Simulation summary

diamond cubic Sn, (001)-plane biaxial strain: -1.5% by PBEsol -> average volume per atom 34.5 Å³/atom; vs expt.: unstrained Sn (Fd-3m): volume = 34.19 Å³/atom (diffraction)
BN in No. 42, (010)-plane biaxial strain: +0.5% by vdW-DF-cx -> average volume per atom 8.8 Å³/atom; vs expt.: unstrained BN (F-43m): volume = 5.91 Å³/atom (diffraction)
AlBP2 in R3m, +0.8% uniaxial strain along [0001] by PET-MAD-S 1.6 (machine-learned potential) -> average volume per atom 16.0 Å³/atom
zinc blende GaP in No. 216 by PBE -> average volume per atom 21.3 Å³/atom; vs expt.: volume = 20.24 Å³/atom (diffraction)
SrMg<sub>2</sub>N<sub>2</sub> in No. 164, (0001)-plane biaxial strain: +0.8% by PBEsol -> average volume per atom 14.4 Å³/atom
zinc blende BeS, +0.5% [110] uniaxial strain by rSCAN -> average volume per atom 14.5 Å³/atom
halite (NaCl) by PBEsol -> average volume per atom 22.0 Å³/atom; vs expt.: volume = 22.43 Å³/atom (diffraction)
C15 LaPt<sub>2</sub> by r2SCAN -> average volume per atom 19.9 Å³/atom; vs expt.: volume = 19.63 Å³/atom (diffraction)
fcc Sr by PBE -> average volume per atom 49.1 Å³/atom; vs expt.: volume = 56.32 Å³/atom (diffraction)
B<sub>3</sub>P<sub>2</sub>N in No. 44 by PBEsol -> average volume per atom 9.5 Å³/atom
bcc Mo by PBEsol -> average volume per atom 15.4 Å³/atom; vs expt.: volume = 15.57 Å³/atom (diffraction)
Li<sub>2</sub>PtSb in No. 216 by LDA -> average volume per atom 15.0 Å³/atom